Calculated properties

RPBE run on NaYbP2S6 (space group P-1) finished: formation enthalpy = -0.75 eV atom⁻¹
HISS run on Cs2Hg3I8 (space group Cm), r2SCAN+rVV10 optimized structure finished: calculated minimum vertical gap between the valence and conduction bands = 2.95 eV
r2SCAN0 run on strontium gallate (SrGa2O4) (space group P21/c) finished: calculated band-gap energy = 6.13 eV [experiment: SrGa2O4 (phase not stated): optical gap = 4.7 eV (optical absorption)]
TASK run on K2Ce(PO4)2 (space group I41/amd), geometry optimized with r2SCAN finished: calculated band-gap energy = 1.93 eV [experiment: K2Ce(PO4)2 (P21/c): band gap = 2.46 eV (optical absorption)]
PBE run on wurtzite cadmium sulphide (remark: the highest of several in any direction) finished: LO(Γ) frequency = 279 1/cm [experiment: zone-centre LO phonon = 38 meV (approximate value)]
CAM-B3LYP run on KV2O4(IO3)3 (space group Ima2), geometry optimized with r2SCAN finished: calculated minimum vertical gap between the valence and conduction bands = 5.76 eV
PBE+D3 run on Ba2SmInSe5 (space group Cmc21) finished: atomic volume = 29.6 A^3/atom [experiment: volume = 29.67 Å³/atom (153 K, diffraction)]
r2SCAN+U run on rock salt manganese(II) oxide finished: long-wavelength transverse optical (TO) phonon frequency = 256 1/cm [experiment: zone-centre TO phonon = 262 cm⁻¹ (infrared reflectivity oscillator fit)]
r2SCAN run on iron(II) bromide (FeBr2) (space group P-3m1) finished: formation enthalpy = -0.72 eV atom⁻¹ [experiment: formation enthalpy = -249.8 kJ/mol (298 K)]
revTPSS run on lead chromate (PbCrO4) (space group P21/c) finished: atomic volume = 14.8 A^3/atom [experiment: volume = 14.67 Å³/atom (diffraction)]
BLYP run on Y2Fe14B (space group P42/mnm) finished: atomic volume = 13.8 A^3/atom [experiment: volume = 13.54 Å³/atom (diffraction)]
DD-r2SCANH with spin-orbit coupling run on LiSrBO3 (space group P21/c), geometry optimized with r2SCAN finished: calculated band-gap energy = 8.29 eV [experiment: LiSrBO3 (P21/c): optical gap = 5.81 eV (powder, sol-gel phosphor host, Gd-doped samples studied, diffuse reflectance)]